DFT results

HgSe [Pnma]; r2SCAN+D3(BJ); calculated smallest valence-to-conduction band gap at the same k-point: 0.417 eV [measured: HgSe (F-43m): band gap = 0.0 eV (zero-gap material)]
Zn₂TiO₄ (zinc titanium oxide) [Fd3̄m, No. 227], lattice fixed to that of Zn₂HfO₄; RS-DDH; calculated smallest valence-to-conduction band gap at the same k-point: 5.271 eV [measured: unstrained Zn2TiO4 (cubic inverse spinel, Fd-3m): optical gap = 3.44 eV (direct Tauc plot, phase assigned within multiphase powder, diffuse reflectance Tauc plot)]
MgCd₃HgS₅ (magnesium cadmium mercury sulfide) [R3m, No. 160]; HSE; calculated smallest valence-to-conduction band gap at the same k-point: 1.660 eV
MgBeGe2As4 [I-4], on the lattice of MgBeSi2As4; r²SCAN; calculated smallest valence-to-conduction band gap at the same k-point: 1.276 eV
CN [Pnnm, No. 58], biaxially strained by +0.8% in the (010) plane; HSE; calculated smallest valence-to-conduction band gap at the same k-point: 5.871 eV
CaN₂Cl₂ [C2/m, No. 12], +2.4% biaxial strain in (001), no Poisson relaxation; DD-r2SCANH; calculated smallest valence-to-conduction band gap at the same k-point: 10.10 eV
Ag₂SiS₃ [Cc, No. 9], at 6 GPa; HSE; calculated smallest valence-to-conduction band gap at the same k-point: 2.907 eV
MgZnSi2Sb3P [P1], +0.8% uniaxial strain along [001]; r²SCAN; calculated smallest valence-to-conduction band gap at the same k-point: 1.033 eV
KIO₃ [P6₃, No. 173]; HSE; calculated smallest valence-to-conduction band gap at the same k-point: 5.916 eV [measured: KIO3 (P1): optical gap = 4.02 eV (single crystal, 298 K, optical absorption edge)]
Mg3In2O6 [R3m]; DD-r2SCANH; calculated smallest valence-to-conduction band gap at the same k-point: 4.464 eV
Ba2BiTaO6 [R-3], at 15 GPa; DSH; calculated smallest valence-to-conduction band gap at the same k-point: 3.951 eV [measured: Ba2BiTaO6 (R-3): band gap = 3.2 eV (film, 40 nm, optical absorption)]
LuScTe₂BrCl [Pmm2, No. 25], biaxially strained by +3% in the (001) plane; HSE06+D3; calculated smallest valence-to-conduction band gap at the same k-point: 2.028 eV; E_strained − E_unstrained: 16.33 meV per atom; average in-plane normal stress (+ tensile, − compressive): 2.528 GPa
ordered Ge₀.₇₅Si₀.₂₅ [P4̄m2, No. 115]; HSE; calculated smallest valence-to-conduction band gap at the same k-point: 1.259 eV
Ge₂ZrTiO₈ [Imm2, No. 44]; HISS; calculated smallest valence-to-conduction band gap at the same k-point: 4.323 eV
Y2InBiO7 [Ama2]; HSE; calculated smallest valence-to-conduction band gap at the same k-point: 2.871 eV
ordered Ba₀.₅Ca₀.₅O [P4/mmm, No. 123]; HSE; calculated smallest valence-to-conduction band gap at the same k-point: 3.528 eV
BaBeGeO₄ [Cm, No. 8], lattice fixed to that of BaBeSiO₄; HSE; calculated smallest valence-to-conduction band gap at the same k-point: 5.979 eV
Ge3N4 [P31c]; r2SCAN+D3(BJ); calculated smallest valence-to-conduction band gap at the same k-point: 2.898 eV
GaAl₂N₃ (gallium aluminum nitride) [Cmc2₁, No. 36]; GGA-PBEsol; calculated smallest valence-to-conduction band gap at the same k-point: 3.366 eV [measured: GaAl2N3 (alloy, P63mc): band gap = 4.87 eV (film, optical transmittance and reflectance)]
AlBP2 [R3m], +2% uniaxial strain along [0001], other dimensions held; HSE; calculated smallest valence-to-conduction band gap at the same k-point: 2.399 eV
Ga₄PAsSb₂ [P3m1, No. 156]; HSE; calculated smallest valence-to-conduction band gap at the same k-point: 0.173 eV
ordered Mg₀.₄Cd₀.₆S [R3m, No. 160], at 0.5 GPa; r²SCAN; calculated smallest valence-to-conduction band gap at the same k-point: 2.174 eV
Rb₂NaAuO (rubidium sodium gold oxide) [P4/mmm, No. 123]; vdW-DF3-opt2; calculated smallest valence-to-conduction band gap at the same k-point: 0.653 eV
NaCuSe [Cmcm], at 8 GPa; HSE; calculated smallest valence-to-conduction band gap at the same k-point: 2.898 eV